Calculated properties

trigonal Te (P3121), (0001) surface, 9.9 Å film by rSCAN (remark: doubtful: it includes the strain energy of another functional's geometry) => surface energy γ 0.37 J m⁻²
alumina (Al₂O₃), (100) film, about 12 Å thick, with Ga for the outermost Al by PBE => ionization potential (IP) 7.22 eV
InGa5P3As3 (Cm) by PET-MAD-S 1.6+D3(BJ) (machine-learned potential) => heat of formation -0.44 eV atom⁻¹
GaVC₂ (11-20) surface (No. 160), 9.8 Å film by PBEsol => ionization potential (IP) 4.52 eV
CdZnTe₂ (11-20) surface (No. 156), 9.0 Å film by PBE => avg. NN distance rNN 2.676 angstrom, slab thickness between the outermost nuclei 7.455 angstrom, smallest interatomic separation 2.600 angstrom
HfZrN2 (P4/mmm) by PBE => cell parameter a 3.228 angstrom, c-axis lattice parameter 4.566 angstrom
MgZnGe2O6 (R3), F substituting for O (3-fold site), 1 in 24 by PBEsol => substitution energy 1.21 eV
LiLaSb₂ (No. 129) by SevenNet-0 (machine-learned potential) => volume per atom 26.7 Å^3/atom
ZnInAlO₄ (11-20) surface (No. 160), 6.6 Å film by HSE03 => CBM depth below vacuum 4.07 eV
Zr₂NbN₃ (10-10) surface (No. 164), 11.0 Å film by PBEsol => work function 3.83 eV
VReSeS₃, sheet by LDA => mixing energy relative to isostructural VReS₄ and VReSe₄ sheets 5.097 meV/atom
NbCd₃ (111) surface (No. 221), 4.9 Å film by r2SCAN => surface energy γ 1.18 J m⁻²
In₂Ga₃As₅ (100) surface (No. 44), 4.2 Å film by PBE => avg. NN distance rNN 2.485 angstrom, slab thickness between the outermost nuclei 3.103 angstrom, smallest interatomic separation 2.437 angstrom
SnMo₃S₈ (No. 187), Sn(S) (q = 0) center (site 3 of 4), 36-atom cell, from the pure elements by PBE+D3(BJ) => E_f 2.85 eV
Mg₂SSe (11-20) surface (No. 160), 10.3 Å film by HSE06 => calculated direct gap Eg,dir 3.767 eV
Hf₂Zr₂CN₃ (No. 166) by PBEsol => DOS near EF (about ±0.4 eV) 0.278 states/eV per atom
Tl2ZnI4 (P21) by PET-OMAD-S (machine-learned potential) => volume per atom 38.0 Å^3/atom; vs experiment: volume = 38.66 Å³/atom (diffraction)
Ti4NbN5 (C2/m), C substituting for N (next to 2 Nb and 4 Ti), 1 in 15 by PBEsol => cell parameter a 9.983 angstrom, unit cell dimension b 3.002 angstrom, c-axis lattice parameter 7.360 angstrom, ⟨dNN⟩ (dopant site, 6-fold coordination) 2.110 angstrom, relative change in volume per atom 0.419 %
4H-silicon carbide (No. 186), V(C) (q = 0) center (site 1 of 2), 72-atom cell by PBEsol => calculated energy of the lowest unoccupied state relative to the highest occupied state 0.000 eV
CdSiCl₆ (No. 146), sheet, 2 layers by HSE06 (remark: doubtful) => CBM depth below vacuum 3.40 eV
TiMo₆ (110) surface (No. 12), 8.6 Å film by PBEsol => surface energy γ 3.32 J m⁻²
SnGeO4 (Cmmm), (010) surface, 13.1 Å film by r2SCAN => CBM depth below vacuum 6.34 eV
In₅N₂P₂As (No. 119), Sn(In) center (next to 4 P), 10% Sn by PBEsol => cell parameter a 3.945 angstrom, c-axis lattice parameter 27.77 angstrom, ⟨dNN⟩ (dopant site, 4-fold coordination) 2.500 angstrom, relative change in volume per atom 0.678 %
Cu3Au-type PtNi₃ by LDA => DOS near EF (about ±0.2 eV) 1.690 states/eV per atom, spin polarization near EF -62.34 %, largest local spin magnetic moment μ_spin 0.652 μB